FeCo₃ (Pm3̄m)
functional: DFT (r2SCAN)
volume: 11.1 Å³ per atom

Mo₂S₃Se, two-dimensional crystal, uniaxial strain of -0.75% parallel to the shortest primitive vector
functional: DFT (PBE)
mean electron effective mass: 0.51 electron masses

quadruple perovskite CaCu₃V₄O₁₂
functional: DFT (PBE)
density: 5.289 g/cm³
mean distance to the nearest neighbour: 1.970 Å
lattice constant a: 7.327 Å
mean distance from the V site to its 6 nearest neighbours: 1.925 Å
measured: a = 7.285 Å (diffraction)

Ga3NO3 (R-3m)
functional: DFT (PBE)
calculated band gap: 1.72 eV

Cd₂Hg₂SeTe₃ (R3m), +0.75% biaxial strain parallel to (0001)
functional: DFT (PBE)
energy relative to the unstrained cell: 0.810 meV/atom
mean in-plane stress, positive in tension: 0.492 GPa

MnGaSe₂I (P2/m), using the MnGaSe₂Br cell parameters
functional: DFT (PBE)
net magnetic moment: 0.87 μB per atom

MgCdZn2O4 (P3m1)
functional: SevenNet-0+D3(BJ) (machine-learned potential)
remark: without LO-TO splitting
highest zone-center phonon frequency: 589 cm⁻¹

Hg₄SeTe₃ (R3m)
functional: hybrid DFT (HSE06)
calculated band gap: 0.00 eV

CdZnF₄ (Cmmm), uniaxial strain ∥ [100]: -2%
functional: GW (G₀W₀@PBE)
calculated smallest direct gap: 6.134 eV

alpha-SnSe (Pnma)
functional: DFT (LDA)
volume: 25.7 Å³ per atom
measured: SnSe (Fm-3m): volume 27.27 Å³/atom (diffraction)

GeTe (F-43m)
functional: r²SCAN+rVV10
remark: doubtful: it includes the strain energy of another functional's geometry
formation energy: 0.32 eV per atom
measured: GeTe (R3m): formation enthalpy -49.6 kJ/mol (at 298 K)

WSSe, two-dimensional crystal
functional: HSEsol
remark: doubtful
ionization potential: 6.26 eV

Y₄MnCuTi₂O₁₂ (P1̄), -3% biaxial strain parallel to (001)
functional: DFT (PBE)
lattice constant a: 5.174 Å
lattice constant b: 5.592 Å
lattice constant c: 7.864 Å
density: 5.566 g/cm³
mean distance to the nearest neighbour: 2.002 Å
shortest distance from Mn to its first shell of neighbours: 1.899 Å

MgSiO₃ (Cm)
functional: DFT (PBEsol)
volume: 9.9 Å³ per atom
measured: MgSiO3 (Pbca): volume 10.39 Å³/atom (diffraction)

ZrTa₂ (Fd3̄m)
functional: vdW-DF-cx
volume: 19.8 Å³ per atom

Ag (Im-3m)
functional: PET-MAD-S 1.6 (machine-learned potential)
volume: 17.6 Å³ per atom
measured: Ag (Fm-3m): volume 16.87 Å³/atom (diffraction)

HfTiSe₂Te₂, two-dimensional crystal, uniaxial strain of +1.5% parallel to the shortest primitive vector
functional: DFT (PBE)
remark: doubtful
work function: 4.84 eV

Zr₆TiTe₂ (P6̄2m), using the Zr₆FeTe₂ cell parameters
functional: RPBE
density of states within about 0.2 eV of the Fermi level: 0.776 states/eV per atom

BaSrMn₂O₆ (P6̄m2), uniaxial strain ∥ [11̄00]: +1.2%
functional: DFT (r2SCAN)
remark: not the ground state
largest spin moment on one atom: 2.807 μB
energy relative to the unstrained cell: 0.699 meV/atom
uniaxial stress, positive in tension: 1.661 GPa

BiAsPI (P3m1)
functional: DFT (PBEsol)
density of states within about 0.4 eV of the Fermi level: 0.372 states/eV per atom

CsAg₂SbTe₄ (I4̄2m)
functional: DFT (LDA)
volume: 35.2 Å³ per atom

Ti₃CoSi₈ (Pm3̄m)
functional: revPBE
density of states within about 0.4 eV of the Fermi level: 0.652 states/eV per atom

HfZrS4, sheet
functional: r²SCAN+rVV10
ionization potential: 6.67 eV

Zn₂Ga₂Te₅ (P3̄m1)
functional: PBE+D3(BJ)
volume: 24.4 Å³ per atom